Computed values

Cs3InO3 [P21/c]; DFT-r2SCAN; ΔH<sub>f</sub>: -1.5 eV per atom
orthorhombic Hg<sub>4</sub>SeS<sub>3</sub> [Pmn2<sub>1</sub>]; r2SCAN+rVV10; ΔH<sub>f</sub>: -0.2 eV per atom
tetragonal Sc<sub>4</sub>TiN<sub>5</sub> [I4/m]; DFT-r2SCAN; ΔH<sub>f</sub>: -2.1 eV per atom
orthorhombic NaBaMn<sub>4</sub>As<sub>4</sub> [Cmmm]; DFT-r2SCAN; ΔH<sub>f</sub>: -0.8 eV per atom
monoclinic Li<sub>3</sub>ScBr<sub>6</sub> [C2]; r2SCAN+rVV10; ΔH<sub>f</sub>: -1.8 eV per atom
ScAl3N4 [Amm2]; DFT-r2SCAN; ΔH<sub>f</sub>: -1.6 eV per atom
Sr2CaAlO4F [Fmmm]; DFT-r2SCAN; ΔH<sub>f</sub>: -3.4 eV per atom
rock-salt CrN; DFT-r2SCAN; ΔH<sub>f</sub>: -0.9 eV per atom; vs experimental value: formation enthalpy = -125 kJ/mol (face centred cubic)
rhombohedral ScZr<sub>2</sub>N<sub>2</sub> [R-3m]; DFT-r2SCAN; ΔH<sub>f</sub>: -1.7 eV per atom
orthorhombic MoGaSi [Cmcm]; DFT-r2SCAN; ΔH<sub>f</sub>: -0.2 eV per atom
tetragonal La<sub>4</sub>Cu<sub>3</sub>Sb<sub>8</sub> [I-42m]; DFT-r2SCAN; ΔH<sub>f</sub>: -0.9 eV per atom
orthorhombic BaPdTl [Pbcm]; DFT-r2SCAN; ΔH<sub>f</sub>: -0.5 eV per atom
monoclinic SmMoO<sub>4</sub>Cl [C2/m]; r2SCAN+rVV10; ΔH<sub>f</sub>: -2.8 eV per atom
tetragonal LiAg<sub>3</sub>Ga<sub>20</sub>S<sub>32</sub> [I-42m]; DFT-HSE06; ΔH<sub>f</sub>: -0.8 eV per atom
Sr4Bi3 [I-43d]; r2SCAN+rVV10; ΔH<sub>f</sub>: -1.1 eV per atom
trigonal Ti<sub>4</sub>MoCo [P3m1]; DFT-r2SCAN; ΔH<sub>f</sub>: -0.1 eV per atom
triclinic PdZn<sub>15</sub>Sn<sub>16</sub>Sb<sub>16</sub>P<sub>16</sub> [P1]; r2SCAN+rVV10; ΔH<sub>f</sub>: -0.1 eV per atom
CsSbTe2 [R-3m]; r2SCAN+rVV10; ΔH<sub>f</sub>: -0.6 eV per atom
tetragonal CaTl<sub>2</sub>Bi [P4/mmm]; r2SCAN+rVV10; ΔH<sub>f</sub>: -0.4 eV per atom
trigonal Mg<sub>4</sub>CdSe<sub>5</sub> [P3m1]; r2SCAN+rVV10; ΔH<sub>f</sub>: -1.3 eV per atom
Zr5SiSb3 [P63/mcm]; DFT-r2SCAN; ΔH<sub>f</sub>: -0.9 eV per atom
ferroelectric LiTaO<sub>3</sub> [R3c]; r2SCAN+rVV10; ΔH<sub>f</sub>: -3.0 eV per atom; vs experimental value: formation enthalpy = -1416 kJ/mol, or -2.935 eV/atom (rhombohedral, powder, 298 K, oxide melt solution calorimetry with thermochemical cycle)
monoclinic Bi<sub>11</sub>SnF<sub>36</sub> [C2]; r2SCAN0; ΔH<sub>f</sub>: -2.6 eV per atom
PtO2 [Pa-3]; DFT-r2SCAN; ΔH<sub>f</sub>: -0.6 eV per atom; vs experimental value: PtO2 (phase not stated): formation enthalpy = -134 kJ/mol (298 K)